GeNb2O5 (P-1) | the learned potential PET-MAD, at its own relaxed structure and not DFT's | equilibrium volume predicted by a machine-learned interatomic potential: 15.24 Å^3/atom
monoclinic MgPdV$_2$O$_6$ (C2/m, no. 12) | the learned potential PET-OMATPES, at its own relaxed structure and not DFT's | equilibrium volume predicted by a machine-learned interatomic potential: 12.55 Å^3/atom | formation energy ΔE$_f$ with structures relaxed and evaluated by a machine-learned interatomic potential: -2.298 eV per atom | energy relative to competing phases from a machine-learning potential at its own optimized geometries: 48 meV per atom
orthorhombic hafnium oxide (HfO$_2$) (Pbcn, no. 60) | the learned potential PET-MAD, at its own relaxed structure and not DFT's | equilibrium volume predicted by a machine-learned interatomic potential: 12.24 Å^3/atom | formation energy ΔE$_f$ with structures relaxed and evaluated by a machine-learned interatomic potential: -3.781 eV per atom | energy relative to competing phases from a machine-learning potential at its own optimized geometries: 29 meV per atom [experiment: HfO2 (P21/c): volume 11.53 Å³/atom (diffraction); HfO2 (phase not stated): formation enthalpy -3.92 eV/atom (298 K)]
AlCrSe3 (Cmc21) | the learned potential PET-OMATPES, at its own relaxed structure and not DFT's | equilibrium volume predicted by a machine-learned interatomic potential: 23.21 Å^3/atom | formation energy ΔE$_f$ with structures relaxed and evaluated by a machine-learned interatomic potential: -0.982 eV per atom | energy relative to competing phases from a machine-learning potential at its own optimized geometries: 24 meV per atom
orthorhombic BaAuInO$_4$ (Pnna, no. 52) | the learned potential PET-MAD, at its own relaxed structure and not DFT's | equilibrium volume predicted by a machine-learned interatomic potential: 15.98 Å^3/atom | formation energy ΔE$_f$ with structures relaxed and evaluated by a machine-learned interatomic potential: -1.656 eV per atom | energy relative to competing phases from a machine-learning potential at its own optimized geometries: 44 meV per atom
o-zirconium(IV) nitride | the learned potential PET-MAD, at its own relaxed structure and not DFT's | equilibrium volume predicted by a machine-learned interatomic potential: 11.84 Å^3/atom | formation energy ΔE$_f$ with structures relaxed and evaluated by a machine-learned interatomic potential: -1.760 eV per atom | energy relative to competing phases from a machine-learning potential at its own optimized geometries: 64 meV per atom [experiment: Zr3N4 (I-43d): volume 10.94 Å³/atom (diffraction)]
Lu2ZnO4 (Pmn21) | the learned potential PET-MAD, at its own relaxed structure and not DFT's | equilibrium volume predicted by a machine-learned interatomic potential: 12.66 Å^3/atom | formation energy ΔE$_f$ with structures relaxed and evaluated by a machine-learned interatomic potential: -3.144 eV per atom | energy relative to competing phases from a machine-learning potential at its own optimized geometries: 92 meV per atom
La2BN3 (Pmmn) | the learned potential PET-MAD, at its own relaxed structure and not DFT's | equilibrium volume predicted by a machine-learned interatomic potential: 16.44 Å^3/atom | formation energy ΔE$_f$ with structures relaxed and evaluated by a machine-learned interatomic potential: -1.542 eV per atom | energy relative to competing phases from a machine-learning potential at its own optimized geometries: 43 meV per atom
TiIn (P4/mmm) | the learned potential PET-MAD, at its own relaxed structure and not DFT's | equilibrium volume predicted by a machine-learned interatomic potential: 19.04 Å^3/atom | formation energy ΔE$_f$ with structures relaxed and evaluated by a machine-learned interatomic potential: -0.224 eV per atom | energy relative to competing phases from a machine-learning potential at its own optimized geometries: -8 meV per atom
orthorhombic BiSc$_2$O$_5$ (Amm2, no. 38) | the learned potential PET-MAD, at its own relaxed structure and not DFT's | equilibrium volume predicted by a machine-learned interatomic potential: 14.50 Å^3/atom | formation energy ΔE$_f$ with structures relaxed and evaluated by a machine-learned interatomic potential: -2.764 eV per atom | energy relative to competing phases from a machine-learning potential at its own optimized geometries: 71 meV per atom
triclinic V$_6$Mo$_8$Co$_6$Si$_7$ (P$\bar{1}$, no. 2) | the learned potential PET-OMATPES, at its own relaxed structure and not DFT's | equilibrium volume predicted by a machine-learned interatomic potential: 12.59 Å^3/atom | formation energy ΔE$_f$ with structures relaxed and evaluated by a machine-learned interatomic potential: -0.389 eV per atom | energy relative to competing phases from a machine-learning potential at its own optimized geometries: 67 meV per atom
tetragonal LaMgNiN$_2$ (P4/nmm, no. 129) | the learned potential PET-OMATPES, at its own relaxed structure and not DFT's | equilibrium volume predicted by a machine-learned interatomic potential: 15.99 Å^3/atom | formation energy ΔE$_f$ with structures relaxed and evaluated by a machine-learned interatomic potential: -0.875 eV per atom | energy relative to competing phases from a machine-learning potential at its own optimized geometries: 59 meV per atom